Cs3RbS2 (P-4m2) by HSE06 -> calculated lowest direct bandgap 2.864 eV
InBAl₆N₈ (No. 156) by HSE06 -> calculated lowest direct bandgap 2.313 eV
magnesium metagermanate (MgGeO₃) (No. 11) by HISS -> calculated lowest direct bandgap 6.485 eV [expt.: MgGeO3 (Pbca): optical gap 5.68 eV (polycrystal, 295 K, diffuse reflectance)]
Sc2ZnGeO6 (R3), +3.6% shear strain between [11-20] and [1-100] by vdW-DF3-opt1 -> calculated lowest direct bandgap 3.442 eV
calcium pyrovanadate (Ca₂V₂O₇) (No. 2), uniaxially strained by -1.5% along [010] by PBEsol -> calculated lowest direct bandgap 2.925 eV [expt.: unstrained Ca2V2O7 (P-1): band gap 2.67 eV (powder, UV-visible absorption edge)]
CsIrSe₂ (No. 160) by LDA -> calculated lowest direct bandgap 1.043 eV
Pb₂Hg₄Se₃S₃ (No. 1), +1% (001) biaxial strain by DD-r²SCANH -> calculated lowest direct bandgap 2.224 eV
MgCdZn₂O₄ (No. 119) by LDA -> calculated lowest direct bandgap 2.433 eV
BaAgSeF (No. 129), uniaxially strained by +1% along [100] by HSE06 -> calculated lowest direct bandgap 2.208 eV, strain energy per atom 0.493 meV per atom, applied uniaxial stress (σ > 0 for tension) 0.697 GPa
SiP (R-3m), at 3 GPa by GW (G0W0@HSE06) -> calculated lowest direct bandgap 2.704 eV [expt.: SiP (Cmc21) at ambient pressure: band gap 1.71 eV]
CdInGaSe2Te2 (C2), -1.2% uniaxial strain along [001] by DSH -> calculated lowest direct bandgap 2.044 eV
Li₄HgP₂ (No. 166) by MS2 -> calculated lowest direct bandgap 1.719 eV
SrCaNI (P-3m1) by AM05 -> calculated lowest direct bandgap 2.159 eV
Al4GeHfO10 (Amm2) by PBEsol0+SOC -> calculated lowest direct bandgap 6.775 eV
B₂NAs (No. 122), at the lattice parameters of B₂NP by EV93 -> calculated lowest direct bandgap 2.337 eV
MgAu2SnSe3Te (Cm) by HSE06 -> calculated lowest direct bandgap 0.455 eV, hole conductivity effective mass (directional harmonic mean) 0.151 mₑ